crystal, space group, case, method, remark, volume [Å³/atom], expt.
Sr2HfTaO6, P4/mmm, 2 + 2 superlattice, MACE-MPA-0 (machine-learned potential), -, 13.8, -
Co2NiPdSi3Ge, Pm, 1 + 1 superlattice, MACE-MPA-0 (machine-learned potential), -, 12.9, -
Pd3CoS2Te2, P3m1, -, GGA-PBE, -, 18.4, -
wurtzite GaAs, -, -, MACE-MPA-0+D3(BJ) (machine-learned potential), -, 22.9, GaAs (F-43m): volume = 22.59 Å³/atom (diffraction)
Pb2Sn2S2TeSe, Pm, 1 + 1 superlattice, PET-MAD-S 1.6 (machine-learned potential), -, 29.5, -
Pb3CdTe4, C2/m, -, MACE-MPA-0 (machine-learned potential), -, 33.6, -
TaTiRu2Rh2Co2, Pmmm, 1 + 1 superlattice, GGA-PBEsol, -, 13.1, -
CsCaBr3, P63/mmc, -, GGA-PBE, -, 40.0, -
ordered W0.75Mo0.25, P2/m, -, r2SCAN meta-GGA, -, 15.8, -
HfTaCN, R3m, -, GGA-PBE, -, 11.5, -
K4Ag2AsP, C2/m, 2 + 2 superlattice, r2SCAN meta-GGA, -, 28.9, -
MnNiSTe, P3m1, -, SevenNet-l3i5 (machine-learned potential), doubtful: it relaxed to a cell whose proportions differ from the given one's by over 8%, 17.8, -